[GGA-PBEsol] PdNiGeSi (P4mm): lowest ω_opt(Γ) (< 0 if imaginary) = 137.5 cm⁻¹
[GGA-PBEsol] Sr₂HfSnO₆ (P4/m), (001) in-plane biaxial strain of -1%: lattice strain Δd/d_0 of the (001) planes = 0.597 %
[PET-OMAD-S (machine-learned potential)] Sc₃Al₂GaN₆ (R3): cell volume per atom = 12.4 Å3/atom
[GGA-PBE] Cd₂HgS₃ (P3m1), +2% biaxial strain parallel to (0001), zero out-of-plane strain: lowest ω_opt(Γ) (< 0 if imaginary) = 26.55 cm⁻¹
[PET-MAD-S 1.6+D3(BJ) (machine-learned potential)] BaO (P4/nmm): cell volume per atom = 19.8 Å3/atom
[GGA-PBEsol] BaCoFeAs₂ (I4̄m2), (001) in-plane biaxial strain of -1%: density of states within about 0.2 eV of the Fermi energy = 0.566 states/eV per atom, E_strain = 2.038 meV atom⁻¹, mean in-plane normal stress in the tension-positive convention = -1.568 GPa
[MACE-MPA-0 (machine-learned potential)] K₄BiSbO₅ (Amm2): cell volume per atom = 23.2 Å3/atom
[SevenNet-l3i5 (machine-learned potential)] MnSb (P6₃/mmc), wurtzite-type initial configuration: relative energy E_rel (reference: P63/mmc structure) = 273.4 meV atom⁻¹
[WC] L10 NiFe (P4/mmm): net magnetization = 1.57 μ_B/atom; vs measured: NiFe (alloy, Fm-3m): saturation moment per atom = 1.64 μB (magnetic induction)
[PBE+D3(BJ)] PbSnPAs (R3m): a-axis length = 4.118 angstrom, unit-cell edge length c = 26.44 angstrom, D_calc = 5.541 g cm⁻³, mean nearest-neighbour distance = 2.593 angstrom
[HSE06@PBE] Ag₂AlInTe₄ (I4̄), (001) in-plane biaxial strain of -1.6%: theoretical minimum direct band gap = 1.429 eV
[LDA] RbZn₂AsSe (I4̄m2): formation enthalpy = -0.39 eV per atom
[PBE+D3(BJ)] Ta₂W₂SSe₇ (P3m1): density of states within about 0.4 eV of the Fermi energy = 0.353 states/eV per atom
[HSE06@PBE] SiGeC14 (Imm2), +3% biaxial strain in the (001) plane, other dimensions held: theoretical VBM–CBM gap = 2.63 eV
[PW91] TaVSe₅ (Pm) (remark: doubtful: it includes the strain energy of another functional's geometry): formation enthalpy = -0.43 eV per atom
[GGA-PBEsol] VSnS₄ (Cmmm), at a pressure of 0.5 GPa: cell volume per atom = 20.1 Å3/atom